{"formula": "SnZnCl₆", "sg": "R3̄", "xc": "LDA", "compression modulus [GPa]": 43}
{"formula": "AlIn₂PSb₂", "sg": "Cm", "case": "at 2 GPa", "xc": "HSE06", "calculated smallest direct gap [eV]": 1.122}
{"formula": "YLaCa₂", "sg": "P4mm", "xc": "PBEsol", "electron-phonon resistivity at 300 K [micro-ohm cm]": 103}
{"formula": "TiRu", "sg": "Cmmm", "xc": "HSE06", "DOS within ~0.4 eV of EF [states/eV per atom]": 0.593}
{"formula": "Pt₃HfS₈", "sg": "P3̄m1", "xc": "r²SCAN+D3(BJ)", "lattice constant a [Å]": 3.566, "c [Å]": 21.23, "theoretical density [g cm⁻³]": 7.245, "nearest-neighbor distance averaged over all atoms [Å]": 2.424, "shortest Pt–X distance (X in the first shell) [Å]": 2.388, "distance from Pt to its farthest first-shell neighbor [Å]": 2.394}
{"formula": "RbFrSe₃S", "sg": "Cm", "xc": "SG4", "DOS within ~0.4 eV of EF [states/eV per atom]": 0.450}
{"formula": "BaMnZnF6", "sg": "P312", "xc": "HSE06", "largest on-site spin moment [μB]": 4.465}
{"formula": "ordered Cd₀.₅Zn₀.₅S", "sg": "P3m1", "case": "+2% biaxial strain in the (0001) plane", "xc": "PBEsol", "strain energy Es [meV/atom]": 5.444, "mean in-plane stress σ∥ (positive = tensile) [GPa]": 2.148}
{"formula": "TiMo3S4Te4", "sg": "P3m1", "case": "+1% uniaxial strain along [11-20]", "xc": "HSE06+D3(BJ)", "calculated VBM–CBM gap [eV]": 0.0}
{"formula": "AlAs", "sg": "P42/mnm", "case": "-1.2% uniaxial strain along [110]", "xc": "PBEsol", "lowest zone-centre optic mode frequency (negative when imaginary) [cm^-1]": 22.67, "directionally averaged lattice thermal conductivity κL at 300 K [W/m-K]": 21.54, "phonon thermal conductivity κph in the plane normal to c at 300 K [W/m-K]": 18.38, "phonon thermal conductivity along the c-axis at 300 K [W/m-K]": 27.88, "direction-averaged lattice contribution to the thermal conductivity at 300 K with every element isotopically pure [W/m-K]": 21.54, "expt.": "unstrained AlAs (F-43m): thermal conductivity 91 W/(m K) (300 K, handbook value), thermal conductivity 84 W/(m K) (bulk, approximate value)"}
{"formula": "Ce₂N₂Se", "sg": "P3̄m1", "case": "-1% biaxial strain in the (0001) plane", "xc": "PET-OMat-S (machine-learned potential)", "lowest zone-centre optic mode frequency (negative when imaginary) [cm^-1]": 113.6}
{"formula": "Si₇C", "sg": "P4̄m2", "case": "-1.6% biaxial strain in the (110) plane", "xc": "PET-OMAD-S (machine-learned potential)", "average volume per atom [Å³/atom]": 17}